- MgCd2S3 in P63mc: r2SCAN meta-GGA cell volume per atom 25 Å^3/atom
- ZrSSe in P3m1: PBE+D3(BJ) cell volume per atom 23 Å^3/atom
- InF3 in R-3c, at a pressure of 8 GPa: PET-OMAD-S (machine-learned potential) cell volume per atom 12 Å^3/atom [experiment: InF3 (R-3c) at ambient pressure: volume 15.19 Å³/atom (diffraction)]
- MoSi2C3 in P3m1, biaxially strained by +1.5% in the (0001) plane: WC cell volume per atom 12 Å^3/atom